Calculated properties

CoNiGeSi (Pmc2_1), -3% [100] uniaxial strain
functional: MACE-MPA-0 (machine-learned potential)
volume per atom: 12.6 Å³ per atom

GeBi2Te4 (I-4m2)
functional: GGA-PBEsol
volume per atom: 32.6 Å³ per atom
observed: GeBi2Te4 (R-3m): volume 29.61 Å³/atom (diffraction)

Cd3ZnSe2Te2 (Cm), -3% [001] uniaxial strain
functional: DFT-LDA
volume per atom: 28.5 Å³ per atom

B4P2AsSb (Pmm2), -1% [001] uniaxial strain
functional: GFN1-xTB (tight binding)
volume per atom: 13.2 Å³ per atom

ZrSiN2O (Cm)
functional: GGA-PBE
volume per atom: 14.6 Å³ per atom

β-manganese monoboride, FM ordering
functional: GGA-PBE
volume per atom: 8.3 Å³ per atom
observed: MnB (Pnma): volume 8.59 Å³/atom (300 K, diffraction)

Zr3CN2 (C2/m)
functional: r²SCAN
volume per atom: 12.4 Å³ per atom

GaAlAs2 (P3m1)
functional: PET-OMat-S (machine-learned potential)
volume per atom: 23.7 Å³ per atom

MgCd2CuS4 (P3m1)
functional: GGA-PBEsol
volume per atom: 22.1 Å³ per atom

NaLi2F3 (I4/mmm)
functional: GGA-PBEsol
volume per atom: 9.9 Å³ per atom

In4PBi3 (Amm2), +0.5% [010] uniaxial strain
functional: MACE-MPA-0 (machine-learned potential)
volume per atom: 29.0 Å³ per atom

2H-aluminum nitride
functional: rev-vdW-DF2
volume per atom: 10.5 Å³ per atom
observed: volume 10.43 Å³/atom (diffraction)

nitratine (NaNO3) (R-3c)
functional: PBE+D3
volume per atom: 12.6 Å³ per atom
observed: volume 12.48 Å³/atom (293 K, diffraction)

HfOsSi (P-62m)
functional: PET-OMat-S (machine-learned potential)
volume per atom: 15.8 Å³ per atom

L12 AuPd3 (Pm-3m)
functional: GGA-PBE
volume per atom: 16.0 Å³ per atom

tribarium tungstate (Ba3WO6) (Fm-3m)
functional: PET-MAD-S 1.6 (machine-learned potential)
volume per atom: 17.3 Å³ per atom

ScTi3N4 (Cmmm)
functional: MACE-MPA-0 (machine-learned potential)
volume per atom: 10.0 Å³ per atom

B2 TiCo
functional: GGA-PBE
volume per atom: 13.2 Å³ per atom

Cr3AlB4 (Pmmm)
functional: GGA-PBEsol
volume per atom: 8.5 Å³ per atom
observed: volume 8.83 Å³/atom (diffraction)

Cs2MnS2 (Ibam), -1.5% [001] uniaxial strain
functional: PET-OMat-S+D3(BJ) (machine-learned potential)
volume per atom: 32.1 Å³ per atom
observed: unstrained Cs2MnS2 (Ibam): volume 33.54 Å³/atom (diffraction)

GeSc2Se2Te2 (I-4m2)
functional: GGA-PBEsol
volume per atom: 25.5 Å³ per atom

body-centered tetragonal carbon
functional: DFT-LDA
volume per atom: 5.8 Å³ per atom
observed: C (Fd-3m): volume 5.67 Å³/atom (303 K, diffraction)

CsPbBrCl2 (P4/mmm), +1.5% uniaxial strain along [001]
functional: GGA-PBE
volume per atom: 40.0 Å³ per atom

CdCl2-type nickel chloride, at 1.5 GPa
functional: DFT-LDA
volume per atom: 17.3 Å³ per atom
observed: NiCl2 (R-3m) at ambient pressure: volume 20.31 Å³/atom (diffraction)

Lu3Mn3Ga2Si (P-6), spins ferromagnetic
functional: GGA-PBEsol
volume per atom: 17.2 Å³ per atom
observed: Lu3Mn3Ga2Si (P-62m): volume 18.78 Å³/atom (diffraction)

wurtzite AlP (P63mc), +1% uniaxial strain along [1-100]
functional: GGA-PBE
volume per atom: 21.0 Å³ per atom

Sr3Nb2S7 (C2/m), at 1 GPa
functional: PET-MAD-S 1.6 (machine-learned potential)
volume per atom: 23.4 Å³ per atom

tantalum pentoxide (Ta2O5) (I4/mmm), at 6 GPa
functional: SCAN
volume per atom: 18.0 Å³ per atom
observed: Ta2O5 (Pmmm) at ambient pressure: volume 12.73 Å³/atom (diffraction)

Ti2CrCN2 (P-3m1), -0.75% biaxial strain in the (11-20) plane
functional: GGA-PBEsol
volume per atom: 9.1 Å³ per atom

Mg2Ag3In3 (P-6m2), +1.2% isotropic strain within the (0001) plane
functional: GGA-PBE
volume per atom: 21.1 Å³ per atom

Hf4VN5 (R-3m)
functional: GGA-PBEsol
volume per atom: 10.8 Å³ per atom

PbSrTi2O6 (P4/mmm)
functional: GGA-PBEsol
volume per atom: 11.9 Å³ per atom